stannite-type Cu2CdGeTe4 by PBE0 => calculated energy gap 1.27 eV
HfGeTe (P4/nmm) by TM => calculated energy gap 0.00 eV
Cu3NiAl8 (Pm-3m) by MS-B86bl => calculated energy gap 0.00 eV
BaAs3 (C2/m), under biaxial strain of +0.8% in the (001) plane by HSE06 hybrid DFT (remark: doubtful) => calculated energy gap 0.23 eV
K2AlGaS4 (C2) by AK13 => calculated energy gap 4.66 eV
LaZrC (Pmmn) by r2SCAN meta-GGA => calculated energy gap 0.00 eV
Ba3SrTaNbO9 (P3m1) by WC => calculated energy gap 3.23 eV
ScZrRuPt (F-43m) by SOGGA => calculated energy gap 0.00 eV
SrLa2S2F4 (I4/mmm) by evGW@r2SCAN => calculated energy gap 4.40 eV
InVO4 (F-43m), with the lattice vectors of InTaO4 by r2SCAN meta-GGA => calculated energy gap 3.40 eV
Ta2TiSi3C6 (P3m1), +2.4% shear, axes [0001] and [11-20] by HSE06 hybrid DFT => calculated energy gap 0.00 eV
YScIn2N4 (P4mm), -1% biaxial strain in the (001) plane by HSE06 hybrid DFT => calculated energy gap 1.67 eV
MgSc2O4 (Imma) by r2SCAN+D3(BJ)-ATM => calculated energy gap 4.77 eV
CaSn3O4 (P-62c) by AK13 => calculated energy gap 2.21 eV
Ca2MgN2 (C2/m) by HSE06 hybrid DFT => calculated energy gap 1.03 eV
ZrTi3C2 (Pm) by HSEsol => calculated energy gap 0.00 eV
RuCuGa2 (P4/mmm) by HSE06 hybrid DFT => calculated energy gap 0.00 eV
Sc2WN4 (Fddd) by GW (G0W0@HSE06) => calculated energy gap 1.87 eV
α-quartz SiO2 (P3221) by HSE06 hybrid DFT => calculated energy gap 7.80 eV; vs expt.: band gap 9.0 eV (quartz, approximate)
TiAl3-type Pd3In (I4/mmm) by HSE06 hybrid DFT => calculated energy gap 0.00 eV
SnVTe4 (P-6m2) by r2SCAN+rVV10 => calculated energy gap 0.00 eV
NiAs-type MgTe (P63/mmc) by HSE06 hybrid DFT => calculated energy gap 1.50 eV; vs expt.: MgTe (phase not stated): band gap 3.49 eV
MoNi4 (I4/m), +3% biaxial strain in the (001) plane, other dimensions held by HSE06 hybrid DFT => calculated energy gap 0.00 eV; vs expt.: unstrained MoNi4 (I4/m): band gap 0 eV (metallic, no gap)
Sc2SbAs (R-3m) by GGA-PBEsol => calculated energy gap 0.00 eV